{"compound": "LuMgNS", "space_group": "P4/mmm", "method": "LDA", "remark": "without LO-TO splitting", "highest phonon wavenumber at q = 0 (without LO–TO splitting) [1/cm]": 426}
{"compound": "silica", "space_group": "P6322", "system": "+2.25% shear strain between [11-20] and [1-100]", "method": "r2SCAN", "remark": "without LO-TO splitting", "highest phonon wavenumber at q = 0 (without LO–TO splitting) [1/cm]": 1270, "experiment": "unstrained SiO2 (P42/mnm): highest zone-centre phonon 966.2 cm⁻¹ (Raman)"}
{"compound": "PbMg3Se4", "space_group": "I-42m", "method": "PBEsol", "remark": "without LO-TO splitting", "highest phonon wavenumber at q = 0 (without LO–TO splitting) [1/cm]": 285}
{"compound": "AlCo2Mn", "space_group": "Fm-3m", "system": "+1.6% biaxial strain in the (001) plane", "method": "MACE-MPA-0 (machine-learned potential)", "remark": "without LO-TO splitting", "highest phonon wavenumber at q = 0 (without LO–TO splitting) [1/cm]": 321}
{"compound": "HgNa2SiS4", "space_group": "I-42m", "system": "-4.5% uniaxial strain along [110], other dimensions held", "method": "HISS", "remark": "without LO-TO splitting", "highest phonon wavenumber at q = 0 (without LO–TO splitting) [1/cm]": 579}
{"compound": "ScAuFr2Br2Cl4", "space_group": "I4/mmm", "method": "r2SCAN", "remark": "without LO-TO splitting", "highest phonon wavenumber at q = 0 (without LO–TO splitting) [1/cm]": 313}
{"compound": "Pb2SbI", "space_group": "R-3m", "method": "PBEsol", "remark": "without LO-TO splitting", "highest phonon wavenumber at q = 0 (without LO–TO splitting) [1/cm]": 109}
{"compound": "Bi2BaO4", "space_group": "C2/m", "system": "at 6 GPa", "method": "rVV10", "remark": "without LO-TO splitting", "highest phonon wavenumber at q = 0 (without LO–TO splitting) [1/cm]": 626}